{"formula": "NaAgWO4", "sg": "P4122", "xc": "DFT-HSE06", "calculated band gap [eV]": 4.09}
{"formula": "Tl2TeBr2Cl4", "sg": "I4/m", "xc": "GW (G0W0 from HSE06)", "calculated band gap [eV]": 3.76}
{"formula": "calcite-type TiBO3", "xc": "DFT-HSE06", "calculated band gap [eV]": 2.50}
{"formula": "Sr3Sc2O5Cl2", "sg": "I4/mmm, #139", "xc": "DD-r2SCANH with spin-orbit coupling", "calculated band gap [eV]": 7.21}
{"formula": "HgPt2I6", "sg": "C2/m, #12", "xc": "DFT-HSE06", "calculated band gap [eV]": 1.81}
{"formula": "Na2C2O5", "sg": "C2, #5", "xc": "DFT-HSE06", "calculated band gap [eV]": 7.00}
{"formula": "Cs2KAu3Bi2", "sg": "R3m", "xc": "r2SCAN+rVV10", "calculated band gap [eV]": 1.11}
{"formula": "SrCaAu2Ge2", "sg": "P-6m2, #187", "xc": "DFT-r2SCAN", "calculated band gap [eV]": 0.00}
{"formula": "CsNiI3", "sg": "Pm-3m, #221", "xc": "r2SCAN+U", "calculated band gap [eV]": 0.63, "measured": "CsNiI3 (P63/mmc): optical gap = 1.47 eV (powder, diffuse reflectance)"}
{"formula": "Mg2MnH7", "sg": "C2/c, #15", "xc": "DFT-PBE", "calculated band gap [eV]": 1.83}
{"formula": "Fe3Cr5O12", "sg": "R3, #146", "xc": "DFT-r2SCAN", "calculated band gap [eV]": 1.07}
{"formula": "TaBO4", "sg": "I-4, #82", "xc": "DFT-HSE06", "calculated band gap [eV]": 6.45}
{"formula": "Cs2KSb", "sg": "Fm-3m, #225", "xc": "DFT-HSE06", "calculated band gap [eV]": 0.86}
{"formula": "CaMnC", "sg": "P4/nmm", "xc": "DFT-r2SCAN", "calculated band gap [eV]": 0.00}
{"formula": "KIO4", "sg": "I41/a", "xc": "DFT-HSE06", "calculated band gap [eV]": 4.44}
{"formula": "NaLuF4", "sg": "P3, #143", "xc": "DFT-HSE06", "calculated band gap [eV]": 9.55}